Task: estimate the DFT (r2SCAN) result for Zr6CoGe2 (P-62m).
Answer: bulk modulus 123 GPa

Q: What does r2SCAN+U give for NiO8V3 (P1, no. 1)?
A: The bulk modulus is 149 GPa.

Q: What does DFT (r2SCAN) give for α-silver gallate (R-3m, no. 166)?
A: The bulk modulus is 160 GPa.
In the lab, it shows a bulk modulus of 169 GPa (3-layer polytype, powder, synchrotron XRD to 9.7 GPa).

Q: What does DFT (r2SCAN) give for CSbSc2 (P6_3/mmc, no. 194)?
A: The bulk modulus is 106 GPa.